Simulation summary

[PBEsol+SOC] AuAg3Mg4 (No. 229) (remark: doubtful): density of electronic states g(E) within roughly 0.2 eV on either side of the Fermi level = 0.300 states/eV per atom
[PBE+SOC] SnGe3 (No. 8), shear strain of +1.5% between the [001] and [100] directions: density of electronic states g(E) within roughly 0.4 eV on either side of the Fermi level = 0.100 states/eV per atom
[r2SCAN] cubic PbZrO3 (Pm-3m), started as Pm-3m: average volume per atom = 14.3 Å³ per atom [experiment: PbZrO3 (Pbam): volume = 14.25 Å³/atom (300 K, diffraction)]
[LDA] AuAg3 (Cmmm), +3.6% shear strain between [010] and [100]: average distance from each atom to its closest neighbor = 2.805 angstrom, shortest Au nearest-neighbour distance = 2.805 angstrom, longest Au–X distance (X = first-shell neighbor) = 2.877 angstrom
[PBEsol] Ti3SrBa2O9 (No. 38): formation energy per atom = -3.27 eV/atom
[LDA] TaHf2C3 (No. 12), C2/m-type order, 44% pairs of dissimilar atoms: density of electronic states g(E) within roughly 0.4 eV on either side of the Fermi level = 0.230 states/eV per atom
[LDA] In2PAs (No. 8), (001) in-plane biaxial strain of -0.8%: average volume per atom = 26.0 Å³ per atom
[PBEsol] copper cobalt tin sulfide (No. 42), uniaxial strain ε = +2% along [001]: net spin moment = 0.00 μ_B/atom